{"formula": "(112̄) Sr₂RhHfO₆ surface", "sg": "#14", "xc": "r2SCAN", "surface energy σ [J m⁻²]": 1.5}
{"formula": "NaGa₄", "sg": "#139", "xc": "r2SCAN", "total magnetic moment per atom [μB/atom]": 0.0}
{"formula": "SrSn₂O₅", "sg": "#55", "xc": "a fit to the RPA's screening (on r2SCAN's bands)", "screening parameter μ [Å⁻¹]": 1.39}
{"formula": "(001) Sr₃GeBr₂ surface", "sg": "#71", "xc": "r2SCAN", "ionisation energy [eV]": 2.1}
{"formula": "IrTe₆I₃", "sg": "#167", "xc": "HSE06+D3", "calculated energy band gap [eV]": 1.3}
{"formula": "(010) ZnTiNb₂O₈ surface", "sg": "#15", "xc": "r2SCAN+rVV10", "ionisation energy [eV]": 7.5}
{"formula": "C₃O₆N₈", "sg": "#18", "xc": "HSE06, on the structure from r2SCAN+rVV10", "HSE06 electronic dielectric constant": 2.66}
{"formula": "MgAgSb", "sg": "#216", "measured": "MgAgSb (I-4c2): volume 22.27 Å³/atom (diffraction)", "xc": "r2SCAN", "volume [Å³/atom]": 23}
{"formula": "CoRu₆Si", "sg": "#123", "xc": "r2SCAN", "a* − b*": -2.0}
{"formula": "Hf₂AuAl₃", "sg": "#166", "xc": "r2SCAN", "spectral width of the hyperbolic region [eV]": 0.00, "CIELAB chroma C*ab": 7, "CIELAB L*": 78, "a* (+ red, − green)": -4, "b*": 6, "smallest principal plasma frequency ħω_p [eV]": 3.37}
{"formula": "Ba₂ThO₄", "sg": "#55", "xc": "AMSET (on r2SCAN's bands)", "μe in the photodiode [cm²/(V s)]": 23.7, "μp in the photodiode [cm²/(V s)]": 3.6}
{"formula": "LaNb2Ge2", "sg": "I4/mmm", "xc": "PBEsol", "shear modulus G [GPa]": 46, "Young's modulus (Y) [GPa]": 122}
{"formula": "(112) CuGaGeTe₄ surface", "sg": "#82", "xc": "r2SCAN", "remark": "may be polar", "surface energy σ [J m⁻²]": 0.4}
{"formula": "rhombohedral Bi2Te3", "sg": "R-3m", "measured": "band gap 0.13 eV (tetradymite-type, 300 K)", "xc": "HSE06", "calculated energy band gap [eV]": 0.9}
{"formula": "Y₂Co₁₅Al₂", "sg": "#166", "xc": "r2SCAN", "density [g cm⁻³]": 7.58, "signed distance to the hull of all other phases (positive above) [meV per atom]": 44, "cohesion energy [eV per atom]": 4.68, "total DOS at the Fermi energy [per eV per atom]": 0.67}
{"formula": "Sc₂Se₂S", "sg": "#70", "case": "temperature: 300", "xc": "r2SCAN", "lattice contribution to the thermal conductivity at room temperature, maximized over direction (Boltzmann equation, r2SCAN functional) [W/m·K]": 4.44, "mean κ_lat at room temperature with no phonon–isotope scattering (r2SCAN phonon BTE) [W/m·K]": 4.28, "proportion of heat-carrying phonon scattering due to four-phonon interactions in an r2SCAN BTE calculation at room temperature [%]": 3.9, "MFP below which phonons contribute 50% of κ_lat at room temperature (r²SCAN, BTE) [nm]": 48.8, "κL along a at room temperature (BTE, r2SCAN) [W/m·K]": 4.22, "κph(300 K) parallel to b from the Peierls–Boltzmann equation at the r²SCAN level [W/m·K]": 4.44}
{"formula": "zinc-blende BeSe", "measured": "density 4.32 g/cm³, cohesive energy 725 kJ/mol (heats of formation)", "xc": "r2SCAN+rVV10", "density [g cm⁻³]": 4.26, "signed distance to the hull of all other phases (positive above) [meV per atom]": -943, "cohesion energy [eV per atom]": 4.23}
{"formula": "LaRhAuGe₂", "sg": "#129", "xc": "r2SCAN", "volume [Å³/atom]": 20}
{"formula": "GdNbRu2", "sg": "Fm-3m", "xc": "r2SCAN", "formation enthalpy [eV per atom]": -0.2}
{"formula": "Pb₈Ti₈O₂₃", "sg": "#25", "xc": "r2SCAN", "volume [Å³/atom]": 14}
{"formula": "Ag₂GeS₃", "sg": "#36", "measured": "density 4.82 g/cm³ (orthorhombic, experimental)", "xc": "r2SCAN+rVV10", "density [g cm⁻³]": 4.85, "signed distance to the hull of all other phases (positive above) [meV per atom]": 13, "cohesion energy [eV per atom]": 3.55}
{"formula": "BiNbO4", "sg": "P-1", "measured": "optical gap 3.36 eV (at an unstated temperature, by diffuse reflectance, on a polycrystal); BiNbO4 (phase not stated): density 7.297 g/cm³ (from XRD lattice parameters)", "xc": "HSE06", "calculated smallest valence-to-conduction band separation at the same k-point [eV]": 3.97, "calculated SOC-corrected band gap [eV]": 3.79, "density [g cm⁻³]": 7.34, "signed distance to the hull of all other phases (positive above) [meV per atom]": 10}
{"formula": "Ca3V2O8", "sg": "C2/m", "measured": "Ca3V2O8 (R3c): density 3.177 g/cm³ (X-ray density)", "xc": "r2SCAN", "density [g cm⁻³]": 3.46, "signed distance to the hull of all other phases (positive above) [meV per atom]": 0, "cohesion energy [eV per atom]": 6.02}
{"formula": "TiV₃Ga₂C₂", "sg": "#156", "xc": "r2SCAN", "minimum over directions of the r2SCAN phonon-limited resistivity ρ at room temperature [uOhm cm]": 26.87}